Computed values

| Compound | Space group | Case | Method | Remark | Result | lab value |
|---|---|---|---|---|---|---|
| ordered Ti0.5Zr0.5C | P4/nmm | using the HfZrC2 cell parameters | DFT-PBEsol | doubtful | density of states within about 0.2 eV of the Fermi level 0.160 states/eV per atom | - |
| Co3Ir | P-6m2 | (0001)-plane biaxial strain: +2%, cell clamped out of plane | WC | - | density of states within about 0.2 eV of the Fermi level 1.285 states/eV per atom; mean Fermi velocity 2.572 10⁵ m/s; spin polarisation near the Fermi level -4.81 %; largest spin moment on one atom 1.735 μB | - |
| V4Pb2O9F2 | C2/m | - | PBE+U | - | volume 12.6 Å³ per atom | - |
| ordered Mg2Ge0.5Si0.5O4 | P3m1 | under uniaxial strain of +1.6% in the [0001] direction, other dimensions fixed | rigid-ion Morse (force field) | - | energy relative to the unstrained cell 2.697 meV/atom; uniaxial stress, positive in tension 4.832 GPa | - |
| Ga2InP2As | P3m1 | - | RPBE | - | computed smallest direct gap 0.872 eV | - |
| CaI2 | - | sheet | DFT-PBE | - | lowest optical phonon at the zone centre (negative if imaginary) 65.32 cm⁻¹ | - |
| ordered W0.25Mo0.75O3 | Pm | +1% strain applied along the [100] axis | rVV10 | - | longest distance from O to its first shell of neighbours 1.966 Å; mean transverse strain -0.304 % | - |
| Ge2SiN4 | Cc | -1.5% isotropic strain within the (001) plane | PET-OMAD-S (machine-learned potential) | - | volume 10.5 Å³ per atom | - |
| 4H-silver | - | - | PET-OMat-S (machine-learned potential) | - | lowest optical phonon at the zone centre (negative if imaginary) 47.96 cm⁻¹ | - |
| rock-salt calcium sulfide | - | - | GLLB-SC | - | computed smallest direct gap 5.504 eV | smallest direct gap = 5.34 eV |
| BiHgK2F6 | Fm-3m | - | DFT-PBEsol | - | energy of formation -2.16 eV per atom | - |
| Ir2Cu | Fm-3m | - | DFT (LDA) | doubtful: it includes the strain energy of another functional's geometry | energy of formation 0.82 eV per atom | - |
| EuB6 | Pm-3m | - | DFT-r2SCAN | without LO-TO splitting | top optical phonon 1255 cm⁻¹ | highest zone-centre phonon = 1264 cm⁻¹ (single crystal, 300 K, Raman scattering) |
| AgNaO | F-43m | - | DFT-PBE | - | volume 15.4 Å³ per atom | AgNaO (I-4m2): volume = 17.37 Å³/atom (diffraction) |
| selenium (Se) | P3_121 | -1.2% isotropic strain within the (0001) plane | PBE+D3(BJ) | without LO-TO splitting | top optical phonon 200 cm⁻¹ | unstrained Se (trigonal, P3121): highest zone-centre phonon = 29.5 meV (A1 mode, Raman) |
| rutile SnO2 | P42/mnm | started as Pnnm | DFT-PBE | - | energy of formation -1.61 eV per atom | formation enthalpy = -581 kJ/mol (tetragonal, 293 K) |
| MgNi5O8 | F-43m | - | PBE+U | - | volume 10.2 Å³ per atom | - |
| CrN | P63mc | on the lattice of MoN | DFT-PBEsol | doubtful | density of states within about 0.4 eV of the Fermi level 0.759 states/eV per atom | - |
| In2Te5 | I4/m | - | DFT-PBE | - | energy of formation -0.33 eV per atom | In2Te5 (phase not stated): formation enthalpy = -45.8 kcal/mol (298 K) |
| CuTa | R-3m | +1.5% isotropic strain within the (0001) plane | DFT-PBEsol | - | strain normal to the (0001) plane -0.970 % | - |
| RbCs2I3 | I4/mmm | - | SevenNet-l3i5 (machine-learned potential) | without LO-TO splitting | top optical phonon 61 cm⁻¹ | - |
| ordered Hf0.5Zr0.25Ti0.25N | P2/m | - | DFT-PBE | - | energy of formation -1.73 eV per atom | - |
| La5Si3 | I4/mcm | - | DFT (LDA) | - | volume 26.5 Å³ per atom | volume = 28.05 Å³/atom (diffraction) |
| As2SeTe2 | C2/m | - | PBE+D3(BJ) | - | mean distance from the As site to its first shell of neighbours 2.758 Å | - |
| Ga2AlN3 | Cmc2_1 | +2.4% strain applied along the [010] axis | HSE06@PBE | - | computed band gap 3.86 eV | Ga2AlN3 (alloy, P63mc): band gap = 4.09 eV (film, photoluminescence peak) |
| In2Te3 | Imm2 | - | DFT-PBE | doubtful: the gap is so narrow that the bands may be crossed or inverted | computed smallest direct gap 0.151 eV | In2Te3 (F-43m): smallest direct gap = 1.14 eV (298 K) |
| ordered PbHf0.5Ti0.5O3 | Amm2 | - | SevenNet-l3i5 (machine-learned potential) | - | volume 13.9 Å³ per atom | - |
| VOBr | - | sheet, +1.5% biaxial strain in its plane | DFT-HSE06 | doubtful: this k-mesh is coarse for a metal | electron affinity 4.52 eV | - |
| ZrNb2IrSi4 | Pm | - | DFT-PBEsol | - | volume 15.3 Å³ per atom | - |
| MnCoPt6 | P4/mmm | - | DFT-PBEsol | - | lattice constant a 3.849 Å; lattice constant c 7.728 Å; density 18.63 g/cm³; mean distance to the nearest neighbour 2.713 Å; shortest distance from Pt to its first shell of neighbours 2.710 Å; longest distance from Pt to its first shell of neighbours 2.744 Å | - |
| WNbSe2Te2 | P3m1 | -2% isotropic strain within the (0001) plane | PBE+D3(BJ) | - | density of states within about 0.2 eV of the Fermi level 0.688 states/eV per atom; energy relative to the unstrained cell 10.87 meV/atom; mean in-plane stress, positive in tension -3.603 GPa | - |
| PbCuCoRe | F-43m | - | MACE-MPA-0 (machine-learned potential) | - | lowest optical phonon at the zone centre (negative if imaginary) 41.76 cm⁻¹ | - |